Computed values

Crystal & Symmetry & Case & Functional & Calculated band gap [eV] & observed \\
\hline
CoP2RuTi & I-4m2 & constrained to the ScRuCoP2 lattice & DFT (r2SCAN) & 0.00 & - \\
Ca2MgTe3 & P-3m1 & - & DFT-LDA & 1.37 & - \\
ordered Sc0.5In0.5N & P4/nmm & - & MS-PBEl & 0.85 & - \\
Cd3SeTe2 & Cmc2_1 & - & B1WC & 1.48 & - \\
AlCdIrRh & F-43m & - & PBEsol+DMFT & 0.00 & - \\
PbSnO3 & R-3c & - & QSGW & 3.76 & PbSnO3 (Fd-3m): band gap = 2.8 eV (powder, UV-vis diffuse reflectance) \\
AgPSr & P-6m2 & constrained to the SrPdP lattice & LDA+SOC & 0.00 & - \\
InLuO3 & P2_1/m & - & DFT (PBEsol) & 2.14 & - \\
AlCdSbSe & R3m & biaxial ε_∥ = -1.2%, (0001) plane & PBEsol0 & 1.70 & - \\
CN5V2W4 & P3m1 & - & SCAN & 0.00 & - \\
NbSc2Zn & P4/mmm & biaxial ε_∥ = -3.6%, (100) plane & hybrid DFT (HSE06) & 0.00 & - \\
CuPt2 & I4/mmm & - & DFT (r2SCAN) & 0.00 & - \\
ordered Mg0.5Cd0.5S & R3m & biaxial ε_∥ = -0.75%, (0001) plane & hybrid DFT (HSE06) & 2.97 & - \\
ordered AlAs0.25Sb0.75 & Pmm2 & constrained to the Ga4AsSb3 lattice & ωB97X & 5.72 & - \\
InN4Sc2Y & Pmm2 & biaxial ε_∥ = -2%, (010) plane & SCAN0 & 2.85 & - \\
CGe & P4_2/mnm & - & DFT (PBEsol) & 2.09 & - \\